DFT results

- CrLiK₂F₆ (space group Fm3̄m, no. 225): r2SCAN computed widest gap near the Fermi level 3.438 eV, computed gap between filled and empty levels 3.438 eV
- zircon VLuO₄, Nb replacing Lu, 1 out of 6: DD-RSH-CAM computed widest gap near the Fermi level 4.253 eV, computed gap between filled and empty levels 1.277 eV; vs experimental value: undoped VLuO4 (I41/amd): band gap = 3.87 eV (luminescence excitation spectra)
- Cd₃Mg₃S₂Se₄ (space group P3m1, no. 156), Br replacing S (next to 4 Mg), 1 out of 8: PBEsol computed widest gap near the Fermi level 0.900 eV, computed gap between filled and empty levels 0.000 eV
- CuSiO3 (space group Pmma): HSE06+D3 (remark: not the ground state) computed widest gap near the Fermi level 3.811 eV, computed gap between filled and empty levels 3.811 eV, largest spin moment on one atom 0.751 μB; vs experimental value: CuSiO3 (dehydrated dioptase, R-3): band gap = 3.52 eV (powder, 300 K, UV-VIS reflectance)
- NbCrCa₂O₆ (space group P2₁/c, no. 14), neutral Nb vacancy, simulation box of 40 atoms: r2SCAN+rVV10 (remark: not the ground state; doubtful) computed widest gap near the Fermi level 0.303 eV
- tetragonal YNbO4 (space group I41/a), Bi substituting for Nb, 1 in 8: GW (G0W0 from PBEsol) computed widest gap near the Fermi level 3.583 eV, computed gap between filled and empty levels 3.583 eV; vs experimental value: undoped YNbO4 (C2/c): optical gap = 4.1 eV (absorbance spectrum)
- Cs8SeCl5Br2 (space group P2/m), far pair: HSE06 computed widest gap near the Fermi level 2.669 eV, computed gap between filled and empty levels 1.589 eV, net spin moment of the cell 2 μB, largest spin moment on one atom 0.876 μB, interaction energy of the pair (negative for attraction) -0.001 eV
- Rb2TaSCl5 (space group I4mm): HSE06 computed widest gap near the Fermi level 3.467 eV, computed gap between filled and empty levels 3.467 eV